Simulation summary

[optB86b-vdW] Mo2S3Se (Cm) (remark: doubtful: it includes the strain energy of another functional's geometry): E_form = -0.96 eV/atom
[GGA-PBEsol] TiNbMo2 (Imm2), +0.8% biaxial strain in the (001) plane: average volume per atom = 16.0 A^3/atom
[GGA-PBEsol] PtPdS2 (P-3m1): density of states within about 0.2 eV of the Fermi energy = 0.418 states/eV per atom, average Fermi velocity = 3.724 10⁵ m/s
[GGA-PBE] Mn2CoO3 (P-3m1): calculated density = 5.754 g/cc, average nearest-neighbor distance ⟨dNN⟩ = 2.180 Å, length of lattice vector a = 3.123 Å, lattice constant c = 7.408 Å, mean bond length between the Co site and its 6 nearest neighbours = 2.170 Å
[GGA-PBEsol] Zn4Te3S (Cc), P1-type order, 42% pairs of dissimilar atoms: hole effective mass (harmonic mean over directions) = 0.233 m_e, energy difference ΔE with respect to the Cm ordered configuration = -4.080 meV atom⁻¹
[EAM (force field)] Ag3Co2 (R-3m): minimum optical phonon frequency ω_min at the Γ point (imaginary modes negative) = 55.06 1/cm
[DFT-LDA] MnVRbO6 (Imma): average volume per atom = 12.4 A^3/atom
[PET-MAD-S 1.6 (machine-learned potential)] Mo4WTaP6 (Pmm2) (remark: without LO-TO splitting): highest Γ-point phonon frequency = 421 1/cm
[r²SCAN] Ni3Ir3Mn2 (P4mm): E_form = -0.19 eV/atom
[r²SCAN] AlSe, sheet, -0.75% uniaxial strain along a shortest lattice vector: valence band maximum below the vacuum level = 5.34 eV
[GGA-PBEsol] SiC (R3m), at 9 GPa: density of states within about 0.2 eV of the Fermi energy = 0.151 states/eV per atom
[SevenNet-l3i5 (machine-learned potential)] Mo2WN3 (P-6m2): average volume per atom = 10.3 A^3/atom
[PET-OMat-S (machine-learned potential)] FeAuSi2 (Pmn21): arithmetic mean of the Voigt and Reuss shear moduli = 60.90 GPa, isotropic Young's modulus in the Voigt–Reuss–Hill (VRH) scheme = 160.1 GPa, Voigt-Reuss-Hill Poisson ratio ν_VRH = 0.315, polycrystalline longitudinal elastic wave velocity vl = 5.002 km s⁻¹, transverse wave speed cT in a polycrystalline solid = 2.602 km s⁻¹, θD from elastic constants = 357.5 K
[rev-vdW-DF2] WSbI (P-6m2), constrained to the WAsI lattice: average nearest-neighbor distance ⟨dNN⟩ = 2.733 Å, mean bond length between the Sb site and its 3 nearest neighbours = 2.707 Å
[PBE+D3(BJ)] t-elemental selenium, -0.75% strain applied along the [11-20] axis: length of lattice vector a = 4.059 Å, lattice constant c = 5.142 Å, calculated density = 5.387 g/cc, average nearest-neighbor distance ⟨dNN⟩ = 2.445 Å, minimum first-shell distance around Se = 2.445 Å, maximum first-shell bond length around selenium = 2.447 Å; vs experimental value: unstrained Se (gray (hexagonal), P3121): a = 4.36, c = 4.95 Å; unstrained Se (grey, P3121): density = 4.8 g/cm³ (298 K)
[GGA-PBEsol] SnCoLi2S4 (Fmm2): highest spin magnetic moment among all atomic sites = 2.087 Bohr magnetons
[rSCAN] chalcopyrite AISe (remark: doubtful: it includes the strain energy of another functional's geometry): E_form = -0.52 eV/atom; vs experimental value: formation enthalpy = -241.8 kJ/mol
[HSE06@PBE] SnHfGe4Si2O16 (C2/m): calculated direct band gap = 4.023 eV
[SevenNet-l3i5 (machine-learned potential)] Au2InN (P4/mmm) (remark: doubtful: it relaxed to a cell whose proportions differ from the given one's by over 8%; without LO-TO splitting): highest Γ-point phonon frequency = 482 1/cm
[SCAN] molybdenum (Mo) (Im-3m): density of states within about 0.2 eV of the Fermi energy = 0.558 states/eV per atom, average Fermi velocity = 8.482 10⁵ m/s
[GGA-PBEsol] In4PAs2Sb (Cm), (001) biaxial strain, ε = -0.75%: E_strained − E_unstrained = 1.122 meV atom⁻¹, ⟨σ∥⟩ (tension positive) = -0.676 GPa
[PBE0@PBE] thiogallate-type cadmium aluminum selenide, (001) biaxial strain, ε = +1.6%: calculated direct band gap = 3.631 eV; vs experimental value: unstrained CdAl2Se4 (I-4): band gap = 3.08 eV (13 K, optical energy gap)
[GGA-PBE] AlGaCu2O4 (P-3m1): bulk modulus K = 159 GPa
[optB88-vdW] Al3FeLa2 (R-3m) (remark: doubtful: it includes the strain energy of another functional's geometry): E_form = -0.31 eV/atom
[revPBE] Cd2OSe (R-3m): average volume per atom = 18.8 A^3/atom
[GW (G0W0@PBEsol)] MgZnO2 (P-4m2), at 5 GPa: calculated bandgap energy = 3.95 eV; vs experimental value: MgZnO2 (alloy, P63mc): band gap = 4.5 eV (film)
[GGA-PBEsol] MnHgTe2 (Cm), constrained to the CdMnTe2 lattice: average nearest-neighbor distance ⟨dNN⟩ = 2.700 Å, mean bond length between the Hg site and its 4 nearest neighbours = 2.805 Å
[PBE+D3] Al5Ga3Te4Se4, sheet, +1.6% biaxial strain in its plane (remark: doubtful): E_vac − E_CBM = 3.90 eV
[PET-MAD-S 1.6 (machine-learned potential)] LuYOsMg (F-43m): average volume per atom = 21.3 A^3/atom
[PBE+U] TlV6Li2O12 (P-3): length of lattice vector a = 9.438 Å, lattice constant c = 2.913 Å
[PBEsol+D3(BJ)] purple gold (AuAl2): density of states within about 0.2 eV of the Fermi energy = 0.299 states/eV per atom, average Fermi velocity = 11.00 10⁵ m/s, arithmetic mean of the Voigt and Reuss shear moduli = 42.76 GPa, isotropic Young's modulus in the Voigt–Reuss–Hill (VRH) scheme = 115.1 GPa, stiffness matrix element C11 = 164.9 GPa, stiffness matrix element C12 = 104.5 GPa
[PBE+D3(BJ)] PtSeTe (P3m1): density of states within about 0.2 eV of the Fermi energy = 0.339 states/eV per atom, average Fermi velocity = 5.219 10⁵ m/s